Simulation summary

TiNi3Rh3B3 (space group P63mc)
functional: r2SCAN
volume: 10.7 A^3/atom

LiNi3O4 (space group Immm, No. 71)
functional: r2SCAN+U
volume: 8.8 A^3/atom

Ti3TaNb4 (space group Im-3m, No. 229)
functional: PBE
volume: 17.7 A^3/atom

IrBe (space group P213, No. 198)
functional: PBE
volume: 11.5 A^3/atom

LiCoGaH5 (space group P4/nmm, No. 129)
functional: r2SCAN
volume: 7.1 A^3/atom

Fe2Se3 (iron(III) selenide) (space group Cc, No. 9)
functional: BEEF-vdW
volume: 24.9 A^3/atom

Zr2Ir5AlB2 (space group P4/mbm, No. 127)
functional: PBE
volume: 13.9 A^3/atom

Sr2CrOsO6 (space group I4/m, No. 87)
functional: PBE
volume: 12.0 A^3/atom

Na5Hf2F13 (space group C2/m, No. 12)
functional: r2SCAN
volume: 13.1 A^3/atom
lab value: volume = 13.40 Å³/atom (293 K, diffraction)

TiVO4 (space group P21, No. 4)
functional: r2SCAN+U
volume: 9.5 A^3/atom

TaOCl2 (space group Pmmn)
functional: r2SCAN+rVV10
volume: 19.9 A^3/atom

Ba2BC2N2(CN) (space group Cm, No. 8)
functional: r2SCAN
volume: 18.3 A^3/atom

Pd6AuCd (space group P-6m2, No. 187)
functional: r2SCAN
volume: 15.7 A^3/atom

LaTeBr (space group P4/nmm)
functional: r2SCAN+rVV10
volume: 30.5 A^3/atom

Ta4Co7Si6 (space group Im-3m, No. 229)
functional: PBE
volume: 12.8 A^3/atom

CsPdBr3 (space group Ibam, No. 72)
functional: r2SCAN+rVV10
volume: 34.0 A^3/atom

Sn2(BF4)F3 (space group Cc, No. 9)
functional: r2SCAN+rVV10
volume: 14.5 A^3/atom
lab value: Sn2(BF4)F3 (P21/c): volume = 16.80 Å³/atom (diffraction)

Pd2Pb13Bi2 (space group I4/mmm)
functional: r2SCAN
volume: 29.3 A^3/atom

EuBr2 (europium(II) bromide) (space group Pnma, No. 62)
functional: r2SCAN+rVV10
volume: 29.0 A^3/atom

EuV2Os4Si2 (space group I4/mmm, No. 139)
functional: r2SCAN
volume: 15.7 A^3/atom

CrSi2 (space group I4/mmm)
functional: r2SCAN
volume: 11.6 A^3/atom
lab value: CrSi2 (P6422): volume = 12.02 Å³/atom (diffraction)

MoRe2Se4 (space group P-1, No. 2)
functional: r2SCAN
volume: 21.7 A^3/atom

Cr2SbO6 (space group P42/mnm, No. 136)
functional: r2SCAN
volume: 10.3 A^3/atom

TlOCl (thallium oxychloride) (space group Pmmn, No. 59)
functional: r2SCAN
volume: 22.0 A^3/atom

EuAl3 (space group Pm-3m, No. 221)
functional: r2SCAN
volume: 20.2 A^3/atom

Sr2GeP4 (space group Fdd2, No. 43)
functional: r2SCAN
volume: 24.8 A^3/atom

Sn2P2S6 (space group C2/c)
functional: r2SCAN+rVV10
volume: 24.9 A^3/atom
lab value: Sn2P2S6 (P21/c): volume = 22.66 Å³/atom (diffraction)

ScIr3H (space group Pm-3m, No. 221)
functional: PBE
volume: 12.8 A^3/atom

Gd2CuO4 (gadolinium cuprate) (space group I4/mmm, No. 139)
functional: r2SCAN
volume: 12.8 A^3/atom
lab value: volume = 12.85 Å³/atom (diffraction)

CoBeSi (space group P4/nmm)
functional: r2SCAN
volume: 11.0 A^3/atom

SrAlPbH (space group P-3m1, No. 164)
functional: r2SCANh
volume: 23.2 A^3/atom

KAgCl3 (space group P21/c, No. 14)
functional: HSEsol
volume: 25.5 A^3/atom